Q: What does WC give for Hf2 O8 V1 Zr1 (Pmm2, no. 25)?
A: The maximum site-projected spin moment is 0.881 μB.

Task: estimate the SevenNet-l3i5 (machine-learned potential) result for β-SiC (P = 2 GPa).
Answer: V/N 10 Å³ per atom
Measurements on SiC (F-43m) at ambient pressure find a volume of 10.35 Å³/atom (diffraction).

Task: estimate the PBE+D3(BJ) result for Mo1 Se4 Ta1 (Pmmn, no. 59) (+3% equibiaxial strain in (010), other strain components zero).
Answer: strain energy 21.72 meV/atom and mean biaxial stress (tension positive) 5.478 GPa

Task: estimate the HSE06 result for HfSnTi2O8 (P2).
Answer: computed smallest direct gap 4.748 eV

Task: estimate the GFN1-xTB (tight binding) result for In2PAs (I-42d) (+1% uniaxial strain along [001]).
Answer: V/N 27 Å³ per atom

Task: estimate the MACE-MPA-0 (machine-learned potential) result for C1 Ge3 Si2 (P3m1, no. 156).
Answer: V/N 18 Å³ per atom

Task: estimate the r2SCAN result for LuScSi2S7 (C2) (at 8 GPa).
Answer: V/N 20 Å³ per atom

Q: What does LDA give for N2 Na4 Re1 S1 (P4/mmm, no. 123)?
A: The density of electronic states g(E) within roughly 0.2 eV on either side of the Fermi level is 0.190 states/eV per atom.